Computed values

Compound & Symmetry & Case & Theory & Remark & Result & experiment \\
\hline
tetragonal Na$_2$BeGeSe$_4$ & No. 82 & Si on the Ge site ($\mathrm{Si_{Ge}}$), 1 in 4 & HSE06 & doubtful: it includes the strain energy of another functional's geometry & substitution energy E$_{sub}$ -0.6 eV & - \\
tetragonal Ca$_2$B$_2$SiO$_7$ & No. 113 & - & r²SCAN & - & unit-cell parameter a 7.103 Å; unit cell dimension c 4.806 Å & a = 7.125, c = 4.818 Å (diffraction) \\
Ta6V7 & R-3m & (10-11) surface, 8.5 Å film & r2SCAN+SOC & - & theoretical E$_g$ 0.0 eV & - \\
monoclinic InAlPSb & No. 9 & - & evGW0@r2SCAN & - & theoretical E$_g$ 1.7 eV & - \\
InCr3VTe8 & R3m & neutral Cr-on-Te antisite (next to 2 Cr and 1 V), 26-atom cell, from the pure elements & MACE-MPA-0 (machine-learned potential) & - & formation enthalpy 3.3 eV & - \\
orthorhombic CuTiGe & No. 62 & (010) facet, 3.8 Å film & PBEsol & - & theoretical E$_g$ 0.0 eV & - \\
orthorhombic CuIrGeS$_4$ & No. 74 & - & sX-LDA & - & theoretical largest spacing between adjacent energy levels near the Fermi level 1.150 eV; theoretical E$_{gap}$ (HOMO-LUMO) 1.150 eV & - \\
rhombohedral ScHfP$_2$ & No. 166 & - & r²SCAN & - & theoretical E$_g$ 0.0 eV & - \\
monoclinic BaAuBiSe$_3$ & No. 11 & (010) facet, 6.4 Å film & r²SCAN & doubtful: the cells may differ in a second way, such as a distortion that only some of them made, so their differences needn't come from the stated change & E$_{vac}$ − E$_{CBM}$ 3.4 eV & - \\
rhombohedral InNbO$_3$ & No. 148 & two-dimensional crystal, 2 layers & GW (G0W0 from r2SCAN) & - & theoretical E$_g$ 2.4 eV & - \\
tetragonal Sr$_2$Pd$_3$AlSi$_4$ & No. 115 & neutral interstitial Al ($\mathrm{Al_{i}}$), 30-atom cell, from the pure elements & r2SCAN+SOC & doubtful: it includes the strain energy of another functional's geometry & formation enthalpy 1.6 eV & - \\
WMoS3Se & Cm & neutral Mo interstitial, 36-atom cell, from the pure elements & SevenNet-0 (machine-learned potential) & doubtful: it includes the strain energy of another functional's geometry & formation enthalpy 2.3 eV & - \\
MnRh2Sb & I4/mmm & - & r²SCAN & - & ΔH$_f$ -0.5 eV per atom & - \\
tetragonal Cs$_2$HfBrI$_5$ & No. 107 & Sr on the Cs site ($\mathrm{Sr_{Cs}}$), 1 in 8 & r²SCAN & - & unit-cell parameter a 8.399 Å; unit cell dimension c 11.22 Å; average bond length at the dopant site (12 nearest neighbors) 3.947 Å; relative variation of the volume per atom -1.181 % & - \\
trigonal Ba$_5$Nb$_4$O$_{15}$ & No. 164 & Bi on the Nb site ($\mathrm{Bi_{Nb}}$) (6-fold site), 1 in 4 & r²SCAN & - & substitution energy E$_{sub}$ 7.6 eV & - \\
Ti5Ge & Cmmm & (010) surface, 12.7 Å film & r²SCAN & - & average DOS within approximately ±0.2 eV of the Fermi level 1.472 states/eV per atom & - \\
BaSr & - & (10$\bar{1}$0) slab, about 11 Å thick, with Cs for the outermost Ba & PBEsol+SOC & - & work function Φ 2.2 eV & - \\
rhombohedral CuGePSe & No. 160 & (11$\bar{2}$0) facet, 5.8 Å film & HSE06 & doubtful: it includes the strain energy of another functional's geometry & E$_{surf}$ 0.6 J/m2 & - \\
hexagonal ditantalum nitride & No. 162 & Na on the Ta site ($\mathrm{Na_{Ta}}$), 1 in 18 & PBEsol & - & average DOS within approximately ±0.4 eV of the Fermi level 0.325 states/eV per atom & - \\
tetragonal AgInGeSe$_4$ & No. 82 & - & mTASK & - & theoretical largest spacing between adjacent energy levels near the Fermi level 2.082 eV; theoretical E$_{gap}$ (HOMO-LUMO) 2.082 eV & AgInGeSe4 (tetragonal): band gap = 1.58 eV \\
Al$_4$GaInSc$_6$N$_{12}$ & No. 8 & - & r²SCAN & - & volume 13 Å³ per atom & - \\
β-arsenic tritelluride & No. 166 & - & rVV10 & doubtful: two programs disagree under rVV10 & volume 29 Å³ per atom & As2Te3 (C2/m): volume = 28.47 Å³/atom (diffraction) \\
Zr3AlC2 MAX phase & P63/mmc & - & v2-sregTM & - & average DOS within approximately ±0.4 eV of the Fermi level 0.293 states/eV per atom & - \\
rhombohedral MgNi$_4$O$_8$ & No. 166 & neutral interstitial O ($\mathrm{O_{i}}$), 26-atom cell & r²SCAN & - & maximum atomic displacement in the host lattice 0.121 Å & - \\